First-principles data

crystal & space group & case & method & remark & result & experiment \\
\hline
Au2Pb & Fd-3m & -1.6% biaxial strain in the (001) plane & r2SCAN & doubtful: the k-mesh, or the interpolation on it, may be too coarse & volume 21.4 Å³ per atom & unstrained Au2Pb (Fd-3m): volume = 20.75 Å³/atom (diffraction) \\
tetragonal ReGe2 & I4/mmm, tetragonal & - & r2SCAN & - & longitudinal speed of sound in a polycrystal 5.040 km/s; transverse speed of sound in a polycrystal 2.786 km/s; elastic Debye temperature 376.2 K & - \\
CaAuAs & P63/mmc & -1% biaxial strain in the (10-10) plane & vdW-DF-cx & - & lowest optical phonon at the zone centre (negative if imaginary) -50.31 cm⁻¹ & - \\
Ge2SiN4 & P21/m & -2.4% biaxial strain in the (010) plane, other dimensions held & PBE & - & calculated smallest direct gap 3.182 eV & - \\
cubic tin dioxide & Pa-3, cubic & -2% biaxial strain in the (111) plane & rigid-ion Morse (force field) & - & energy relative to the unstrained cell 12.75 meV/atom; mean in-plane stress, positive in tension -9.547 GPa & - \\
trigonal Ti3CN2 & P-3m1, trigonal & - & PBE & - & volume 9.8 Å³ per atom & - \\
hexagonal Ge3Si & P-6m2, hexagonal & - & PBE0 & - & calculated band gap 1.42 eV & - \\
BaSrHf2O6 & P4/mmm & -1% biaxial strain in the (100) plane & PET-OMat-S (machine-learned potential) & - & volume 14.3 Å³ per atom & - \\
orthorhombic NbTi3O8 & Pmm2, orthorhombic & +3% biaxial strain in the (100) plane & LAK & - & density of states within about 0.4 eV of the Fermi level 0.520 states/eV per atom & - \\
trigonal TiSSe & P3m1, trigonal & on the lattice of HfSSe & LDA & doubtful: the gap is so narrow that the bands may be crossed or inverted & calculated band gap 0.04 eV & - \\
trigonal Hf2VSnSe8 & P-3m1, trigonal & - & PBE+D3(BJ) & - & net moment 0.09 μB per atom & - \\
PNbO4 & Cmmm & - & PBE & doubtful & density of states within about 0.2 eV of the Fermi level 0.060 states/eV per atom & - \\
Ta2NbN3 & R32 & +1.6% biaxial strain in the (10-10) plane & LDA & without LO-TO splitting & top optical phonon 579 cm⁻¹ & - \\
orthorhombic ScCuOTe & Pmm2, orthorhombic & - & PBEsol & - & volume 17.7 Å³ per atom & - \\
trigonal Ta2WMo2C5 & P3m1, trigonal & +2% biaxial strain in the (0001) plane & PET-OMAD-S (machine-learned potential) & - & energy relative to the unstrained cell 15.50 meV/atom; mean in-plane stress, positive in tension 11.37 GPa & - \\
hexagonal Mg2MoC2F & P-6m2, hexagonal & - & PET-MAD-S 1.6 (machine-learned potential) & - & elastic constant C11 275.1 GPa; elastic constant C12 103.7 GPa; elastic constant C13 78.19 GPa; elastic constant C33 399.8 GPa; elastic constant C44 -0.44 GPa & - \\